Computed values

Hf3Ti2NbN6 in Amm2, +4.5% uniaxial deformation along [100] / PBEsol / maximum first-shell bond length around titanium: 2.303 Å / average lateral strain: -0.651 %
GeSi5C6 in P3m1, cell parameters taken from PbSi5C6 / PBE / mean nearest-neighbour distance: 1.959 Å / average Ge-site bond length (4 nearest neighbors): 2.016 Å
ordered Mg0.5Zn0.5S0.5Se0.5 in P3m1, +0.8% uniaxial deformation along [0001] / PET-OMAD-S (machine-learned potential) / cell volume per atom: 22.6 A^3/atom
wurtzite BeSe, +3% biaxial (0001) strain at constant perpendicular cell length / PBEsol / static relative permittivity: 8.0
HfNi2Al2 in Pbcm / PBE / lattice parameter a: 7.618 Å / lattice parameter b: 7.312 Å / c lattice constant: 5.165 Å
PdRuCo8 in P2/m, (010) biaxial strain, ε = -3% / rev-vdW-DF2 / N(E) within ~0.2 eV of E_F: 1.339 states/eV per atom / spin polarisation of the electronic states near the Fermi level: -28.41 % / maximum site-projected spin moment: 1.611 Bohr magnetons
Al3Te2S in I4/mmm, at a pressure of 3 GPa / LDA / theoretical electronic band gap: 0.00 eV
Ti3NiSi4 in Pm / WC / N(E) within ~0.2 eV of E_F: 0.488 states/eV per atom
monoclinic Nb6C5, +4.5% biaxial (010) strain at constant perpendicular cell length / PBEsol / theoretical electronic band gap: 0.00 eV; vs experiment: unstrained Nb6C5 (phase not stated): band gap 0 eV (a metal, no gap)
ordered Ba0.8Ca0.2O in I4/mmm / PBE / cell volume per atom: 20.8 A^3/atom
Cd3Hg3Se2Te4 in P3m1 / PET-MAD-S 1.6 (machine-learned potential) / bulk modulus: 41 GPa
Re3Mn3In2C2 in P-4m2 / PBEsol (remark: not the ground state) / theoretical electronic band gap: 0.00 eV
MnTe, sheet, cell parameters taken from CuTe / r2SCAN+rVV10 (remark: doubtful) / work function: 4.45 eV
ordered Mg0.5Cd0.25Zn0.25Te in Pm / PBE / static relative permittivity: 9.8
PdCoNi in P-6m2 / PBE / mass per unit volume: 9.793 g/cm3 / mean nearest-neighbour distance: 2.448 Å / lattice parameter a: 4.107 Å / c lattice constant: 2.600 Å / average Pd-site bond length (8 nearest neighbors): 2.678 Å
InSb in P4/mmm / PBEsol / minimum optical phonon frequency ω_min at the Γ point (imaginary modes negative): 17.46 cm-1
ScInGa2O6 in R3 / SevenNet-l3i5+D3(BJ) (machine-learned potential) / formation enthalpy: -2.24 eV atom⁻¹
Pd5AuSn2 in Pmm2, at a pressure of 2.5 GPa / LDA / N(E_F): 0.404 states/eV per atom
Gd4B2C3 in Pbam / PBE+U / magnetic moment per atom: 3.28 μB per atom
ordered Sn0.5Si0.5O2 in I-4 / PBEsol / electron band mass: 0.63 m0
MnSbPO5 in C2/m / r2SCAN / maximum site-projected spin moment: 4.610 Bohr magnetons
Zr2Al in I4/mcm / CHGNet 0.3.0 (machine-learned potential) / cell volume per atom: 21.1 A^3/atom
PdAu3Cu in P3m1 / PET-OMat-S (machine-learned potential) (remark: without LO-TO splitting) / highest-frequency Γ mode without LO–TO splitting: 193 cm-1
Sc2TaNbN4 in P-6m2, P-6m2 order with 40% unlike pairs / PBE / cell volume per atom: 10.9 A^3/atom
InGa5N6 in Cm, (001) biaxial strain, ε = -0.5% / GFN1-xTB (tight binding) / energy difference ΔE with respect to the unstrained lattice: 0.329 meV/atom / average in-plane stress (tensile positive): -0.794 GPa
CuZnInSb2 in Pmmm / PBE / mass per unit volume: 6.840 g/cm3 / mean nearest-neighbour distance: 2.765 Å / lattice parameter a: 3.138 Å
PdPtSe2S2, sheet / PBEsol / lattice parameter a: 5.514 Å / lattice parameter b: 5.618 Å / mean nearest-neighbour distance: 2.280 Å / height difference Δz between the highest and lowest atoms: 1.653 Å / minimum first-shell distance around Se: 2.388 Å / maximum first-shell bond length around selenium: 2.414 Å
ordered Sn0.75Ge0.25O in C2/m / LDA / m_h* (harmonic average over directions): 1.503 m0
AsAlN2 in P3m1 / PBEsol / minimum optical phonon frequency ω_min at the Γ point (imaginary modes negative): -39.97 cm-1
InGa3Al2P6 in P3m1 / PBE+D3 / m_h* (harmonic average over directions): 0.324 m0
cubic GeTe in Fm-3m / LDA / cell volume per atom: 25.2 A^3/atom; vs experiment: volume 27.16 Å³/atom (diffraction)
ZnGeN2 in R3m, (0001) biaxial strain, ε = -1.6% / PET-MAD-S 1.6 (machine-learned potential) / energy difference ΔE with respect to the unstrained lattice: 7.216 meV/atom / average in-plane stress (tensile positive): -6.442 GPa